Simulation summary

We ran HSE on the ScPt2In (110) surface [P4/mmm] (7.3 Å thick film) and found that its workfunction is 4.32 eV.
We ran HSE on neutral Fe_{Si} in Fe6BSi2 [P31m] (vs. pure elements, 27 atoms/cell) (remark: doubtful: it includes the strain energy of another functional's geometry) and found that its formation energy is 0.64 eV.
When a neutral O interstitial in Ca5Mg [P4/mmm] (24-atom cell) is calculated with TM, the DOS within ~0.4 eV of E_F is 1.036 states/eV per atom.
When Sr2CuGaO3S [P4/nmm] is calculated with HSE, the theoretical largest gap near E_F is 2.054 eV and the theoretical ε(lowest unoccupied) − ε(highest occupied) is 2.054 eV. In the lab, it shows a band gap of 2.43 eV (powder, diffuse reflectance).
When In3Ga3As2Sb4 [Cm] is calculated with HSE, the theoretical largest gap near E_F is 0.283 eV and the theoretical ε(lowest unoccupied) − ε(highest occupied) is 0.283 eV.
When Ac4O4BrCl3 [I4mm] is calculated with r²SCAN, the theoretical density is 7.264 g/cm3, the ⟨d_NN⟩ is 2.755 Å, the a-axis lattice constant is 6.041 Å, the lattice constant c is 14.51 Å, the mean bond length at the Br site for 18-fold coordination is 3.660 Å and the mean bond length at the Cl site for 18-fold coordination is 3.643 Å.
We ran r²SCAN+rVV10 on Cu_{Nb} in L12 NbIr3 (1 of 8 replaced) and found that its DOS within ~0.4 eV of E_F is 0.543 states/eV per atom.
When Nb substituting for Hf in HfPdSi [Pnma] (1 in 8) is calculated with GAM, the substitution energy is 0.56 eV.
We ran MS-B86bl on the Mg4In3Ga2 (110) surface [C2/m] (8.0 Å thick film) and found that its theoretical energy gap is 0.00 eV.
When Ti3ZnC [R-3m] is calculated with DFT-LDA, the DOS within ~0.4 eV of E_F is 0.627 states/eV per atom.
We ran r²SCAN on a neutral Ru vacancy in Sc3Ru2Ir [P4/mmm] (24-atom cell) and found that its mean radial displacement of the defect's first coordination shell (positive outward) is 0.014 Å and its maximum change in position of a host atom is 0.029 Å.
When a 2D slab of Zr2TaSe5Te [Cm] (2 layers thick) is calculated with rev-vdW-DF2 (remark: doubtful), the workfunction is 5.07 eV.
We ran DFT-LDA on a neutral Ga vacancy (site 1 of 3) in Ga5Al2As7 [Imm2] (28-atom cell) (remark: doubtful) and found that its net spin magnetic moment per cell is 0.098 Bohr magnetons and its maximum atom-resolved spin moment is 0.014 Bohr magnetons.
We ran DFT-LDA on neutral Ge_{Si} in SnGeSi2O8 [P-4] (vs. pure elements, 24 atoms/cell) (remark: doubtful: it includes the strain energy of another functional's geometry) and found that its formation energy is 3.89 eV.
We ran r²SCAN on Bi_{Ti} in ilmenite-type nickel titanium oxide (1 of 8 replaced) (remark: not the ground state) and found that its maximum atom-resolved spin moment is 1.673 Bohr magnetons.
When the (010) surface of YTaN2 [Pnma] (4.8 Å film) is calculated with r²SCAN, the specific surface energy is 2.13 J/m^2.